First-principles data

Q: What does r²SCAN give for antimony thiophosphate(110) surface in No. 20 (film 5.4 angstroms in thickness)?
A: The calculated E$_{gap}$ is 2.6 eV.

Task: estimate the r²SCAN result for LuCuO3 in R-3c.
Answer: calculated E$_{gap}$ 0.0 eV

Q: What does LDA give for an atomically thin sheet of SnGe$_{2}$Te$_{3}$ in No. 156 (2 monolayers)?
A: The calculated E$_{gap}$ is 0.0 eV.

Task: estimate the HSE06 result for a film, in (110) orientation, of TiMnRhGe (around 13 angstroms thick, outermost germanium swapped out for lead).
Answer: calculated E$_{gap}$ 0.0 eV

Task: estimate the HSE06 result for Hf$_{2}$CrB$_{6}$(10-10) surface in No. 191 (film 9.2 angstroms in thickness).
Answer: calculated E$_{gap}$ 0.0 eV

Q: What does LDA give for the (100) surface of Cs2ZnSnTe4 in I-42m (9.0 Å film)?
A: The calculated E$_{gap}$ is 1.4 eV.

Q: What does HSE06 give for CaTaNbRu$_{3}$ in No. 139?
A: The calculated E$_{gap}$ is 0.0 eV.

Q: What does mBEEF give for La$_{2}$GaTe(001) surface in No. 63 (film 4.4 angstroms in thickness)?
A: The calculated E$_{gap}$ is 0.0 eV.

Q: What does PBEsol give for Hf$_{8}$ZrTi$_{3}$N$_{4}$ in No. 12?
A: The calculated E$_{gap}$ is 0.0 eV.

Task: estimate the HSE06 result for Ti$_{4}$CuSi$_{4}$(010) surface in No. 12 (film 3.6 angstroms in thickness).
Answer: calculated E$_{gap}$ 0.0 eV

Task: estimate the HSE03 result for In$_{4}$GaP$_{5}$(100) surface in No. 82 (film 13.7 angstroms in thickness).
Answer: calculated E$_{gap}$ 1.5 eV
When bulk Ga0.2In0.8P (alloy, F-43m) is measured, the band gap is 1.54 eV (single crystal, 300 K, direct, absorption).

Task: estimate the r²SCAN result for the (110) surface of Pd4CuAl3 in P4/mmm (6.4 Å film).
Answer: calculated E$_{gap}$ 0.0 eV

Q: What does HSE06 give for AgAl$_{3}$(110) surface in No. 129 (film 10.2 angstroms in thickness)?
A: The calculated E$_{gap}$ is 0.0 eV.

Q: What does PBEsol+DMFT give for orthorhombic SrCuO$_{2}$?
A: The calculated E$_{gap}$ is 1.6 eV.
As measured, SrCuO2 (Cmcm) has an optical gap of 1.42 eV (roughly, for light polarised along the Cu–O chains, at 300 K, by optical absorption and photoreflectance, on a single crystal).

Task: estimate the vdW-DF-C09 result for WMo$_{2}$CrC$_{4}$ in No. 25.
Answer: calculated E$_{gap}$ 0.0 eV

Task: estimate the r²SCAN result for KClF$_{2}$(11-20) surface in No. 166 (film 13.0 angstroms in thickness).
Answer: calculated E$_{gap}$ 3.6 eV